Formula	Symmetry	Case	Method	Remark	Result	lab value
rutile GeO2	P42/mnm	-2.4% uniaxial strain along [001]	DFT (PBEsol)	without LO-TO splitting	maximum zone-center phonon frequency (no LO-TO splitting) 823 cm-1	unstrained GeO2 (rutile, P42/mnm): highest zone-centre phonon 870 cm⁻¹ (B2g Raman)
SnSi3O8	C2	[010] axis strained uniaxially by +1.5%	DFT (PBEsol)	-	strain energy 0.147 meV/atom; σ_uniaxial (tensile > 0) 0.445 GPa	-
EuBrI	Pnma	-	PBE+U	-	atomic volume 33.9 Å3/atom	volume 32.41 Å³/atom (293 K, diffraction)
Sr2NiTeO6	P4/mcc	-	SevenNet-0 (machine-learned potential)	not the ground state	atomic volume 13.1 Å3/atom	Sr2NiTeO6 (C2/m): volume 12.34 Å³/atom (diffraction)
YInF6	P4/mmm	under biaxial strain of +1.5% in the (110) plane	DFT-LDA	-	atomic volume 18.8 Å3/atom	-
MnCoAsBr	P3m1	at 4 GPa	DFT (PBEsol)	-	atomic volume 15.3 Å3/atom	-
gallium(II) selenide (GaSe)	-	2D form	DFT-LDA	-	ionization energy 5.54 eV	-
ferroelectric orthorhombic zirconium oxide	-	-	rev-vdW-DF2	doubtful	electron band mass 2.05 m₀	-